DFT results

Al₄C₄Si (P6₃mc, #186), uniaxial strain ε = +1% along [11̄00]; AM05; energy relative to the unstrained structure 1.081 meV atom⁻¹; σ (uniaxial, tension positive) 3.122 GPa
CGeSi₄ (Imm2, #44); DFT (PBEsol); aggregate shear-wave velocity VS 4.534 km s⁻¹; elastic Debye temperature θD 586.5 K
Sn2AlNbO6 (Pmm2); DFT (PBEsol) (remark: doubtful: it relaxed to a cell whose proportions differ from the given one's by over 8%); harmonic mean of the directional hole effective masses 0.429 m_e
Ga₅Sr (P6/mmm, #191); MACE-MPA-0 (machine-learned potential); volume 21.9 Å³/atom
AlTi₂W (P4/mmm, #123); DFT (PBEsol); ΔEf -0.29 eV atom⁻¹
Cu₂Mg₆Pd (P3̄m1, #164); DFT (PBEsol); bulk elastic modulus 61 GPa
Ni2CuAl3 (P-3m1), on the lattice of Pd2CuAl3; r2SCAN meta-GGA (remark: without LO-TO splitting); highest-frequency Γ mode without LO–TO splitting 271 cm^-1
InN₄ScY₂ (Cmmm, #65), uniaxial strain ε = -3% along [010]; RS-DDH; theoretical band-gap energy 1.50 eV
Al₂AuNaSe₄ (I4̄, #82); N12 (remark: doubtful: the cell and its end members may not have kept one structure); energy of mixing ΔE_mix (reference states: NaAlSe₂ and AuAlSe₂, both in space group I4̄2d) 14.40 meV atom⁻¹
Ag₃Cu₃Mo₂ (Amm2, #38); MACE-MPA-0 (machine-learned potential) (remark: without LO-TO splitting); highest-frequency Γ mode without LO–TO splitting 208 cm^-1
InGaAl2P4 (P-42m), +2.4% uniaxial strain along [001]; r2SCAN meta-GGA; wavenumber of the lowest-lying optical phonon at the Brillouin zone centre (negative if imaginary) 82.75 cm^-1
ilmenite-type lithium niobate (R3̄, #148); DFT-LDA (remark: doubtful: it includes the strain energy of another functional's geometry); total energy with respect to the P4mm structure -54.90 meV atom⁻¹
Al₂IrPt₂ (P3̄m1, #164), at 20 GPa; DFT (PBEsol); volume 13.8 Å³/atom
C₅HfSi₂Ta₂ (P3m1, #156); PET-MAD-S 1.6 (machine-learned potential); ΔEf -0.18 eV atom⁻¹
stannite-type CuInMn₂Se₄; HSE06 hybrid DFT; a-axis length 5.866 Å; length of lattice vector c 11.78 Å; mass per unit volume 4.950 g/cc; mean nearest-neighbour (NN) spacing 2.504 Å; shortest Mn nearest-neighbour distance 2.555 Å; largest Mn–ligand distance in the first coordination shell 2.555 Å [expt.: a = 5.811, c = 11.574 Å (powder X-ray diffraction)]
O₅Sc₂Sr₂ (C2/m, #12); HSE06 hybrid DFT; theoretical lowest direct bandgap 5.295 eV
O₇S₅Sc₈ (C2, #5); evGW0@r2SCAN; theoretical lowest direct bandgap 3.780 eV
HfP₂Sc₂ (Immm, #71); OFR2; ΔEf -1.12 eV atom⁻¹
NbGa3 (I4/mmm), +0.8% uniaxial strain along [001]; r2SCAN meta-GGA; N(E) within ~0.2 eV of EF 0.141 states/eV per atom; intraband plasma frequency ωp (E ∥ ab) 2.064 eV; ⟨ρλ⟩ (orientational average) 51.85 10⁻¹⁶ Ω m²; resistivity–mean free path product in the basal plane 60.65 10⁻¹⁶ Ω m²; ρ0λ along c 40.19 10⁻¹⁶ Ω m²; energy relative to the unstrained structure 0.797 meV atom⁻¹
CuPd₅Ti₂ (I4/mmm, #139), -2.4% (001) biaxial strain; DFT (PBEsol); volume 13.9 Å³/atom
Pb3Sn3SeS5 (Cm), -1.5% biaxial strain in the (100) plane; HSE06 hybrid DFT; largest Pb–ligand distance in the first coordination shell 2.818 Å; ε⊥ (normal to the (100) plane) 0.905 %
FePt₅ (Cmmm, #65); DFT (PBEsol); wavenumber of the lowest-lying optical phonon at the Brillouin zone centre (negative if imaginary) 99.16 cm^-1
AlAsBi₃In₃ (Pmm2, #25); N12; ΔEf 0.09 eV atom⁻¹
CaO₃Sr₂ (P3̄m1, #164); r2SCAN meta-GGA (remark: without LO-TO splitting); highest-frequency Γ mode without LO–TO splitting 478 cm^-1